Q: What does HSE12s give for Ta10SiGe (space group C2/m)?
A: The computed band gap is 0.00 eV.

Q: What does hybrid DFT (HSE06) give for Tl2SiSe3 (space group P-1)?
A: The longest distance from Si to its first shell of neighbours is 2.322 Å.

Task: estimate the DFT (r2SCAN) result for monoclinic FeCo3Pt2 (space group No. 10) (remark: doubtful: the cells may differ in a second way, such as a distortion that only some of them made, so their differences needn't come from the stated change).
Answer: density of states within about 0.2 eV of the Fermi level 0.721 states/eV per atom and spin polarisation near the Fermi level -65.16 %

Task: estimate the DFT (LDA) result for rhombohedral Sc2SeTe2 (space group No. 166).
Answer: density of states within about 0.2 eV of the Fermi level 0.143 states/eV per atom

Task: estimate the DFT (PBEsol) result for rhombohedral GaAlAsBi (space group No. 160).
Answer: formation energy -0.08 eV/atom

Task: estimate the DFT (r2SCAN) result for rhombohedral ordered In0.75Al0.25As (space group No. 160) (+2.4% uniaxial deformation along [11-20], cell otherwise fixed) (remark: without LO-TO splitting).
Answer: highest zone-center phonon frequency 352 cm-1

Q: What does DFT (PBEsol) give for cubic antiperovskite Rb3OBr?
A: The mean electron effective mass is 0.29 m_e.

Task: estimate the DFT (r2SCAN) result for tetragonal ordered Cs0.5Rb0.5AgSe (space group No. 99) (cell parameters taken from CsRbNa2Se2).
Answer: computed smallest direct gap 1.088 eV

Q: What does PET-OMat-S+D3(BJ) (machine-learned potential) give for monoclinic Cu2ZnSiSSe3 (space group No. 8) (remark: without LO-TO splitting)?
A: The highest zone-center phonon frequency is 455 cm-1.

Q: What does hybrid DFT (HSE06) give for Nb2WZn (space group P4/mmm)?
A: The elastic Debye temperature is 364.4 K.

Task: estimate the r2SCAN-L result for trigonal Pt2AgGa2 (space group No. 164).
Answer: density of states within about 0.2 eV of the Fermi level 0.340 states/eV per atom

Task: estimate the DFT (r2SCAN) result for Mn2CoGe (space group F-43m) (-2% biaxial strain in the (001) plane) (remark: doubtful: the run may have ended in a false, metastable or unconverged electronic or spin state; without LO-TO splitting).
Answer: highest zone-center phonon frequency 281 cm-1

Task: estimate the N12 result for tetragonal LaYAuZn (space group No. 99) (remark: without LO-TO splitting).
Answer: highest zone-center phonon frequency 143 cm-1

Q: What does DFT (PBEsol) give for tetragonal YTiAl (space group No. 129)?
A: The density of states within about 0.2 eV of the Fermi level is 1.336 states/eV per atom, the shear modulus (Hill average) is 26.59 GPa, the Young's modulus (Hill average) is 71.21 GPa, the elastic constant C11 is 93.32 GPa, the elastic constant C12 is 74.12 GPa and the elastic constant C13 is 56.64 GPa.

Q: What does DFT (PBEsol) give for NaCaLaF6 (space group P3) (-3% biaxial strain in the (0001) plane)?
A: The volume is 12.7 Å³/atom.

Q: What does hybrid DFT (HSE06) give for rock-salt cadmium sulfide (space group No. 225) (+0.5% uniaxial deformation along [110])?
A: The computed smallest direct gap is 2.698 eV.
In the lab, unstrained CdS (wurtzite, P63mc) shows a band gap of 2.41 eV (300 K).

Q: What does SevenNet-l3i5 (machine-learned potential) give for Hf2TiVN2 (space group Pm)?
A: The shear modulus (Hill average) is 80.23 GPa, the Young's modulus (Hill average) is 212.6 GPa, the Poisson's ratio (Hill average) is 0.325, the longitudinal speed of sound in a polycrystal is 5.558 km/s, the transverse speed of sound in a polycrystal is 2.832 km/s and the elastic Debye temperature is 397.9 K.

Task: estimate the SevenNet-l3i5 (machine-learned potential) result for tetragonal ordered In0.2Ga0.8Sb (space group No. 119).
Answer: lowest optical phonon at the zone centre (negative if imaginary) 33.40 cm⁻¹

Task: estimate the DFT (LDA) result for HfSSe (space group P3m1) (-4.5% biaxial strain in the (0001) plane).
Answer: computed band gap 0.00 eV

Q: What does HISS give for La3As2Te (space group Immm) (remark: without LO-TO splitting)?
A: The highest zone-center phonon frequency is 176 cm-1.

Q: What does HISS give for YSi2 (space group P6/mmm)?
A: The lowest optical phonon at the zone centre (negative if imaginary) is 101.5 cm⁻¹.

Q: What does PET-OMat-S+D3(BJ) (machine-learned potential) give for trigonal HfZrSnSe6 (space group No. 149)?
A: The formation energy is -0.96 eV/atom.

Task: estimate the AM05 result for Hf3Ti3Mo2WCu3 (space group Imm2) (remark: doubtful: it includes the strain energy of another functional's geometry).
Answer: formation energy -0.04 eV/atom

Q: What does DFT (PBEsol) give for orthorhombic Fe3MnCo2 (space group No. 65) (remark: doubtful)?
A: The lowest optical phonon at the zone centre (negative if imaginary) is 196.6 cm⁻¹.

Task: estimate the hybrid DFT (HSE06) result for rhombohedral Sr2AgSb (space group No. 166).
Answer: computed band gap 0.29 eV

Q: What does WC give for monoclinic TiCr5 (space group No. 12)?
A: The volume is 11.9 Å³/atom.

Task: estimate the vdW-DF3-opt2 result for trigonal Ca2MgTe3 (space group No. 164).
Answer: elastic constant C13 28.00 GPa, elastic constant C33 73.41 GPa, elastic constant C44 30.88 GPa, Poisson's ratio (Hill average) 0.245, longitudinal speed of sound in a polycrystal 4.144 km/s and transverse speed of sound in a polycrystal 2.409 km/s

Task: estimate the r2SCAN0 result for A-type lanthanum oxide (+1.5% uniaxial deformation along [1-100]).
Answer: computed band gap 6.28 eV
As measured, unstrained La2O3 (P-3m1) has a band gap of 5.4 eV (single crystal, optical absorption edge).

Q: What does MACE-MPA-0 (machine-learned potential) give for InPOS3 (space group P1)?
A: The volume is 24.2 Å³/atom.

Q: What does DFT (LDA) give for tetragonal Sc3Pd2Cu (space group No. 123) (remark: doubtful: it includes the strain energy of another functional's geometry)?
A: The formation energy is -0.69 eV/atom.

Q: What does TASK give for monoclinic LaAlTa2O8 (space group No. 10)?
A: The hole mass (harmonic mean over directions) is 2.381 m_e.

Task: estimate the DFT (PBEsol) result for tetragonal GeSi2 (space group No. 141) (remark: without LO-TO splitting).
Answer: highest zone-center phonon frequency 482 cm-1